First-principles data

| compound | space group | system | functional | remark | result | measured |
|---|---|---|---|---|---|---|
| KNaLiVTe₄ | No. 82 | - | DFT (r2SCAN) | - | harmonic average of the effective mass of holes over crystal directions 0.862 m0 | - |
| Ba2SrRuO6 | R-3 | - | SCAN+rVV10 | not the ground state | magnetization M 0.20 μB/atom | - |
| ScIn₂AlN₄ | No. 38 | at p = 12 GPa | SCAN | - | calculated lowest direct bandgap 1.918 eV | - |
| ZnMoO4 | P21/c | -1.5% biaxial strain in the (001) plane | HISS | - | calculated lowest direct bandgap 6.531 eV | unstrained ZnMoO4 (wolframite, P2/c): band gap 3.22 eV |
| Zr₂AuAl₂ | No. 127 | - | N12 | - | cell volume per atom 18.6 Å³ per atom | - |
| fluorite-type stannic oxide | - | - | DFT (r2SCAN) | - | cell volume per atom 10.8 Å³ per atom | SnO2 (P42/mnm): volume 11.91 Å³/atom (diffraction) |
| Ni₂C | No. 140 | - | DFT (r2SCAN) | - | DOS near E_F (about ±0.2 eV) 0.356 states/eV per atom | - |
| CoAu₃ | No. 123 | - | MACE-MPA-0 (machine-learned potential) | not the ground state | lowest optical phonon frequency at Γ (imaginary shown as negative) 56.36 cm-1 | - |
| InAlP2 | P3m1 | -1.5% uniaxial strain along [0001] | PET-OMat-S+D3(BJ) (machine-learned potential) | - | cell volume per atom 22.6 Å³ per atom | - |
| AuGaTe₂ | No. 122 | - | BEEF-vdW | - | Hill-averaged shear modulus G_H 17.09 GPa; Young's modulus (Voigt–Reuss–Hill average) 45.13 GPa; elastic tensor component C11 57.36 GPa; elastic tensor component C12 34.76 GPa; elastic tensor component C13 34.77 GPa; elastic tensor component C33 53.50 GPa | - |
| Ti3Al5 | Pmmm | - | AM05 | - | DOS near E_F (about ±0.2 eV) 0.605 states/eV per atom | - |
| SrPb₂SnTe₄ | No. 123 | - | DFT-PBEsol | without LO-TO splitting | highest phonon wavenumber at q = 0 (without LO–TO splitting) 144 cm-1 | - |